Calculated properties

| crystal | space group | case | method | remark | result | measured |
|---|---|---|---|---|---|---|
| RbLiZrF6 | P312 | - | r2SCAN+D3(BJ)-ATM | - | theoretical min. direct gap 7.861 eV | - |
| WZrTa2Ge2 | I4mm | at the lattice parameters of HfZrTa2Ge2 | PET-MAD-S 1.6 (machine-learned potential) | without LO-TO splitting | highest phonon wavenumber at q = 0 (without LO–TO splitting) 246 cm⁻¹ | - |
| Fr2CsAgF6 | Fm-3m | - | LAK | - | density of states within about 0.2 eV of the Fermi energy 0.924 states/eV per atom | - |
| Mg2Al2Te4Se | P-3m1 | +1% strain applied along the [1-100] axis | DFT (LDA) | - | theoretical min. direct gap 0.770 eV | - |
| TaPtRhZn | I-4m2 | - | DFT (r2SCAN) | - | ρ_calc 15.23 g/cm3; mean nearest-neighbor separation 2.732 angstrom; lattice parameter a 3.983 angstrom; unit-cell edge length c 7.480 angstrom; average distance from the Pt site to its 12 nearest neighbors 2.760 angstrom | - |
| EuAgSeF | P4/nmm | - | DFT (PBEsol) | - | volume per atom 19 Å3/atom | volume = 19.89 Å³/atom (293 K, diffraction) |
| SrSiAsP | I212121 | - | HLE16 | doubtful | effective mass of electrons 0.49 m_0 | - |
| InAl2NP2 | Imm2 | - | DFT (r2SCAN) | without LO-TO splitting | highest phonon wavenumber at q = 0 (without LO–TO splitting) 723 cm⁻¹ | - |
| YB | Cmcm | - | hybrid DFT (HSE06) | - | density of states within about 0.2 eV of the Fermi energy 0.478 states/eV per atom; average Fermi velocity 5.147 10⁵ m/s | - |
| LuZr3N4 | Pm-3m | - | DFT (PBEsol) | - | density of states within about 0.2 eV of the Fermi energy 0.272 states/eV per atom; G_Hill 164.6 GPa; VRH Young's modulus 405.3 GPa; c11 529.9 GPa; c12 111.7 GPa; c44 140.2 GPa | - |
| Hg2Zn2Se3Te | Cm | - | DFT (r2SCAN) | doubtful: the gap is so narrow that the bands may be inverted | effective mass of electrons 0.03 m_0 | - |
| Ga2AlP2As | P3m1 | +2.4% biaxial strain in the (0001) plane | DFT (PBEsol) | - | E(ε) − E(0) 12.39 meV per atom; ⟨σ_∥⟩ (tension positive) 3.952 GPa | - |
| V6Mo3MnCr2 | Cmmm | - | DFT (PBEsol) | without LO-TO splitting | highest phonon wavenumber at q = 0 (without LO–TO splitting) 338 cm⁻¹ | - |
| Mg2ZnCdSe4 | Cm | - | HISS | - | volume per atom 26 Å3/atom | - |
| MoN2 | P-6m2 | biaxial ε_∥ = -3%, (0001) plane | B1WC | - | volume per atom 9 Å3/atom | - |
| Al4GaP3Se3 | Pmm2 | - | MACE-MPA-0 (machine-learned potential) | - | volume per atom 23 Å3/atom | - |
| RbLiTeCl6 | P312 | - | DFT (r2SCAN) | - | frequency of the lowest Γ-point optical mode (negative values denote imaginary frequencies) 45.77 cm⁻¹; mean high-frequency relative permittivity 2.938; directionally averaged long-wavelength refractive index 1.714; n_e − n_o -0.131 | - |
| Ba5Ga | P4/mmm | - | DFT (PBEsol) | - | volume per atom 49 Å3/atom | - |
| La2TaVO8 | I-4m2 | - | DFT (PBEsol) | - | highest Γ-point phonon frequency of the simulation cell 897.4 cm⁻¹; mixing energy relative to LaVO4 and LaTaO4 in the I41/amd structure 3.124 meV per atom; G_Hill 34.06 GPa; VRH Young's modulus 93.11 GPa; Poisson's ratio (Voigt–Reuss–Hill average) 0.367; longitudinal wave speed c_L in a polycrystal 5.360 km s⁻¹ | - |
| Sc2Se2O6ClF | Pm | - | DFT (r2SCAN) | - | frequency of the lowest Γ-point optical mode (negative values denote imaginary frequencies) 57.98 cm⁻¹; mean high-frequency relative permittivity 3.201; directionally averaged long-wavelength refractive index 1.789 | - |
| TeSeO4 | C2221 | - | DFT (r2SCAN) | - | formation enthalpy -0.8 eV/atom | - |
| BaSrO4 | Cmmm | biaxial ε_∥ = +1%, (100) plane | DFT (LDA) | without LO-TO splitting | highest phonon wavenumber at q = 0 (without LO–TO splitting) 947 cm⁻¹ | - |
| Ta2NbC2Si | I4mm | - | hybrid DFT (HSE06) | - | formation enthalpy -0.4 eV/atom | - |
| VNi5 | P4/mmm | - | DFT (r2SCAN) | - | magnetization M 0.5 μB/atom | - |